Computed values

Pt7Hf (Fm-3m, no. 225) by GFN1-xTB (tight binding) (remark: without LO-TO splitting) => highest optical phonon frequency at Γ 146 1/cm
HgNaSe (C2/m, no. 12) by DFT (PBEsol) (remark: without LO-TO splitting) => highest optical phonon frequency at Γ 227 1/cm
PtAg2CuSn2 (Immm) by SevenNet-l3i5 (machine-learned potential) (remark: without LO-TO splitting) => highest optical phonon frequency at Γ 159 1/cm
Pb5Se4Te (Immm, no. 71) by PET-OMat-S (machine-learned potential) (remark: without LO-TO splitting) => highest optical phonon frequency at Γ 136 1/cm
TiY4N5 (I4/m, no. 87) by PET-MAD-S 1.6 (machine-learned potential) (remark: without LO-TO splitting) => highest optical phonon frequency at Γ 522 1/cm
Cu2BeF4 (I-42m, no. 121) by PET-MAD-S 1.6 (machine-learned potential) (remark: without LO-TO splitting) => highest optical phonon frequency at Γ 796 1/cm
TiLi2Ag2S4 (I-42m, no. 121) by PET-OMat-S (machine-learned potential) (remark: without LO-TO splitting) => highest optical phonon frequency at Γ 464 1/cm
CoIr2W (Ama2, no. 40) by DFT (PBEsol) (remark: without LO-TO splitting) => highest optical phonon frequency at Γ 234 1/cm
Ca3BaGe4O12 (Pm, no. 6) by rigid-ion Morse (force field) (remark: doubtful; without LO-TO splitting) => highest optical phonon frequency at Γ 951 1/cm
Sn2Pt4MgSr (R-3m, no. 166) by SevenNet-l3i5 (machine-learned potential) (remark: without LO-TO splitting) => highest optical phonon frequency at Γ 287 1/cm
Y3Ba7O2 (Cmmm, no. 65) by SevenNet-l3i5 (machine-learned potential) (remark: without LO-TO splitting) => highest optical phonon frequency at Γ 156 1/cm
CIN (Pmmn, no. 59) by SevenNet-l3i5+D3(BJ) (machine-learned potential) (remark: doubtful: it relaxed to a cell whose proportions differ from the given one's by over 8%; without LO-TO splitting) => highest optical phonon frequency at Γ 2169 1/cm; vs experiment: CIN (R3m): highest zone-centre phonon 2172 cm⁻¹ (78 K, Raman)